Compound; Symmetry; Case; Functional; Remark; Result; observed
trigonal SnHfMoS6; P3m1; at 6 GPa; r2SCAN+rVV10; -; ΔV/V0 -10.57 %; -
monoclinic C10H8N2; P2_1/c; +1% uniaxial deformation along [001]; rVV10; -; calculated VBM–CBM gap 3.02 eV; -
monoclinic VFe2Pt2; C2/m; +1% uniaxial deformation along [010]; PET-OMat-S (machine-learned potential); -; mean atomic volume 13.6 Å3/atom; -
rhombohedral MgCdC2N4; R-3m; -; mBEEF; -; hole effective mass (harmonic mean over directions) 1.292 m_e; -
AlGaS3; R3m; -; r2SCAN+D3(BJ); -; electron effective mass 0.31 m_e; -
chalcopyrite MgGeAs2; -; at 1 GPa; HSE06; -; electron effective mass 0.11 m_e; -
rhombohedral KLiAgAs; R3m; -; mBEEF; -; calculated VBM–CBM gap 0.00 eV; -
D019 MoCo3; -; -; vdW-DF-cx; -; calculated VBM–CBM gap 0.00 eV; -
Cs2CuAuC4; P4/mmm; -; HSE06; -; calculated direct band gap 2.767 eV; -
tetragonal Cu3AsSe4; I-42m; +1% isotropic strain within the (110) plane; r2SCAN; -; strain component in the direction normal to (110) -0.882 %; -
rhombohedral Hg4ZnS4Se; R3m; -; SevenNet-0 (machine-learned potential); -; bulk modulus K 48 GPa; -
monoclinic RbCrF3; C2/m; -; HSE06; -; net magnetization 0.80 Bohr magnetons per atom; -
Co2PtCu4; P1; -; PBEsol+DMFT; -; "max. long-lived d moment (PM state) 1.317 μB; instantaneous d-shell moment (maximum over sites) 1.744 μB; mass enhancement m*/m 3.657"; -
tetragonal Rh8CuNi; P4/mmm; at 16 GPa; PBEsol; -; DOS within ~0.2 eV of EF 1.251 states/eV per atom; -
orthorhombic TiTa2NiSi4; Pmm2; at 3 GPa; HSE06; -; mean atomic volume 14.2 Å3/atom; -
tetragonal Fe2PtCo2NiGa2; P-4m2; -; SevenNet-l3i5 (machine-learned potential); -; mean atomic volume 12.5 Å3/atom; -
tetragonal BaCo2Ge2; I4/mmm; -; PBEsol; -; DOS within ~0.2 eV of EF 0.405 states/eV per atom; -
rhombohedral GaB4P5; R3m; -; GFN1-xTB (tight binding); -; calculated direct band gap 0.220 eV; -
tetragonal CsRbK2Ca4P4; I4mm; -; SevenNet-l3i5 (machine-learned potential); -; bulk modulus K 21 GPa; -
monoclinic MnRh2SeO8; P2/m; -; r2SCAN; -; "density 6.414 g/cm^3; avg. NN distance rNN 1.911 Å; lattice constant a 4.410 Å; lattice parameter b 6.020 Å; c 4.561 Å; lattice parameter β (conventional cell) 90.28 deg"; -
orthorhombic Ta6CrMo5; Immm; -; MACE-MPA-0 (machine-learned potential); -; bulk modulus K 275 GPa; -
Hf2Te3SeCl4; Cm; -; rev-vdW-DF2; -; mean atomic volume 27.3 Å3/atom; -
trigonal BiTeF; P3m1; -; r2SCAN+D3(BJ); doubtful: two programs disagree under rev-vdW-DF2; c 4.848 Å; -
hP12-WB2; P6_3/mmc; -; MS-PBEl; -; mean atomic volume 9.1 Å3/atom; volume 8.91 Å³/atom (diffraction)